Task: estimate the r²SCAN+rVV10 result for N<sub>4</sub>Nb<sub>2</sub>TaV in Pmm2 (biaxially strained by +3% in the (001) plane).
Answer: calculated bandgap energy 0.00 eV

Task: estimate the r²SCAN+rVV10 result for Br<sub>4</sub>Cl<sub>2</sub>Ge<sub>3</sub> in P-3m1 (+3.6% biaxial (0001) strain at constant perpendicular cell length).
Answer: mean NN distance 2.787 angstrom, distance from germanium to the closest atom in its first coordination shell 2.722 angstrom and largest Ge–ligand distance in the first coordination shell 2.842 angstrom

Q: What does r²SCAN+D3(BJ) give for GeS<sub>2</sub>SnTe<sub>2</sub> in P-3m1?
A: The formation energy is -0.23 eV per atom.

Q: What does rev-vdW-DF2 give for rhombohedral S<sub>2</sub>W (under uniaxial strain of +0.5% in the [1-100] direction)?
A: The strain energy is 0.259 meV per atom and the uniaxial stress σ (positive in tension) is 1.119 GPa.

Task: estimate the HSE06 result for C<sub>2</sub>CoSc in P4/nmm.
Answer: calculated bandgap energy 0.00 eV

Q: What does PBEsol give for Li2BaSiO4 in I-42m (-1% biaxial strain in the (100) plane)?
A: The CBM effective mass is 0.50 m₀.

Task: estimate the r2SCAN result for Ba2RuAu in R3m.
Answer: DOS within ~0.2 eV of E<sub>F</sub> 0.691 states/eV per atom

Q: What does r2SCAN give for Al<sub>3</sub>Hf<sub>4</sub> in P6/mmm (biaxially strained by +4.5% in the (0001) plane)?
A: The DOS within ~0.2 eV of E<sub>F</sub> is 0.389 states/eV per atom, the strain energy is 62.73 meV per atom and the average of the two in-plane principal stresses (tension taken as positive) is 10.88 GPa.

Q: What does PBEsol+DMFT give for Ge<sub>2</sub>LaNiSn in I4mm?
A: The maximum long-time d-shell magnetic moment in the paramagnetic phase is 0.029 μ_B, the highest instantaneous on-site magnetic moment of the d electrons is 0.967 μ_B and the quasiparticle mass enhancement is 1.046.

Q: What does HSE06 give for CO<sub>3</sub>Pb in Pmmn (fixed BaCO<sub>3</sub> cell)?
A: The mean NN distance is 1.527 angstrom and the average distance from the Pb site to its 16 nearest neighbors is 2.981 angstrom.

Task: estimate the PET-MAD-S 1.6 (machine-learned potential) result for C<sub>2</sub>Ca in I4/mmm.
Answer: formation energy -0.19 eV per atom
Experimentally, C2Ca (I4/mmm) has a formation enthalpy of -59.8 kJ/mol (C11, 298 K).

Q: What does HSE06+D3(BJ) give for C<sub>5</sub>H<sub>11</sub>NO<sub>2</sub> in P2<sub>1</sub>/c?
A: The CBM effective mass is 0.98 m₀.

Q: What does LDA give for Cl<sub>2</sub>Ti in Fmm2 (biaxially strained by -0.5% in the (010) plane)?
A: The strain energy is 0.662 meV per atom and the average of the two in-plane principal stresses (tension taken as positive) is -0.975 GPa.

Task: estimate the r2SCAN result for LaPt<sub>2</sub>Zn<sub>2</sub> in P4/mmm.
Answer: calculated bandgap energy 0.00 eV

Task: estimate the PBEsol result for CoPd<sub>2</sub>Sc<sub>4</sub>Zn in R-3m.
Answer: DOS within ~0.2 eV of E<sub>F</sub> 0.641 states/eV per atom, VRH shear modulus G 43.09 GPa, Hill-averaged Young's modulus 114.8 GPa, single-crystal elastic constant C11 171.2 GPa, single-crystal elastic constant C12 89.53 GPa and single-crystal elastic constant C13 80.80 GPa

Task: estimate the PBEsol result for hexagonal La<sub>2</sub>O<sub>3</sub> (biaxially strained by -1% in the (11-20) plane).
Answer: length of lattice vector a 3.885 angstrom, lattice parameter c 5.976 angstrom, theoretical density 6.856 g cm⁻³, mean NN distance 2.407 angstrom, distance from oxygen to the closest atom in its first coordination shell 2.345 angstrom and largest O–ligand distance in the first coordination shell 2.702 angstrom
When unstrained La2O3 (P-3m1) is measured, the density is 6500 kg/m³. When unstrained La2O3 (hexagonal, P-3m1) is measured, a = 3.938, c = 6.142 Å.

Q: What does HSE06 give for Ga<sub>8</sub>P<sub>7</sub>Sb in I-42m?
A: The cell volume per atom is 21.3 Å^3/atom.

Q: What does LDA give for B<sub>2</sub>NpSi in R-3m?
A: The formation energy is 0.49 eV per atom.

Task: estimate the PBEsol result for AcBi<sub>2</sub>HgLi<sub>2</sub> in P-3m1.
Answer: formation energy -0.60 eV per atom

Task: estimate the r2SCAN result for chalcopyrite AgGaSe<sub>2</sub>.
Answer: absorption edge at α = 10 μm⁻¹ 2.269 eV, R at 589 nm 27.43 %, real part of the complex refractive index at 589 nm 3.157, real part of the complex refractive index at 193 nm 2.215 and extinction coefficient at 193 nm 1.850
As measured, it has a refractive index of 2.6 (chalcopyrite, mid-infrared).

Task: estimate the PET-OMat-S (machine-learned potential) result for 2H-Si (strained +2.25% in shear between [0001] and [1-100]).
Answer: strain energy 1.749 meV per atom and shear stress 1.218 GPa

Task: estimate the SOGGA result for NiSe<sub>4</sub>Y<sub>5</sub> in I4/m (biaxially strained by +1.6% in the (001) plane).
Answer: DOS within ~0.2 eV of E<sub>F</sub> 0.739 states/eV per atom

Q: What does PET-OMat-S (machine-learned potential) give for Y2Li2In in P4/mbm?
A: The formation energy is -0.14 eV per atom.

Task: estimate the HSE06 result for Ag<sub>2</sub>HfO<sub>6</sub>Te in R3.
Answer: cell volume per atom 14.1 Å^3/atom

Q: What does r2SCAN give for AlB<sub>2</sub>Mn<sub>2</sub> MAB phase (+2.4% biaxial (100) strain at constant perpendicular cell length)?
A: The DOS within ~0.2 eV of E<sub>F</sub> is 0.350 states/eV per atom, the spin polarization near the Fermi level is 65.63 % and the largest local spin magnetic moment μ<sub>spin</sub> is 0.572 μ_B.
In the lab, unstrained AlB2Mn2 (Cmmm) shows an ordered moment of 0.71 μB (for Mn, at 1.6 K, by neutron diffraction).

Task: estimate the OFR2 result for Hf2Ni3Si4 in P-3m1 (on the lattice of Ti2Ni3Si4).
Answer: DOS within ~0.2 eV of E<sub>F</sub> 0.422 states/eV per atom

Q: What does rVV10 give for La2SnBr2 in R-3m (+1% biaxial strain in the (0001) plane)?
A: The calculated bandgap energy is 0.23 eV.

Q: What does PBEsol give for PbSb2O6 in Pmma?
A: The cell volume per atom is 13.7 Å^3/atom.
Experiment gives PbSb2O6 (P-31m) a volume of 14.54 Å³/atom (diffraction).

Q: What does r2SCAN give for Fe2Al3 in P-3m1 (remark: not the ground state; doubtful)?
A: The single-crystal elastic constant C44 is 67.31 GPa, the orbital contribution to the magnetic moment of the most magnetic element is 0.059 μ_B, the ν<sub>H</sub> is 0.257, the longitudinal wave velocity of the polycrystalline aggregate is 6.784 km/s, the transverse sound velocity v<sub>t</sub> of the polycrystalline aggregate is 3.881 km/s and the Debye temperature (elastic) is 524.3 K.

Q: What does r2SCAN give for Lu3O4At in P4/mmm?
A: The cell volume per atom is 17.5 Å^3/atom.

Q: What does HSE06 give for MnPdSb<sub>4</sub> in P2/m (↑↑↓↓ spin order)?
A: The DOS within ~0.4 eV of E<sub>F</sub> is 0.355 states/eV per atom and the largest local spin magnetic moment μ<sub>spin</sub> is 3.144 μ_B.

Task: estimate the rev-vdW-DF2 result for Bi<sub>2</sub>CaS<sub>4</sub> in R-3m.
Answer: cell volume per atom 25.3 Å^3/atom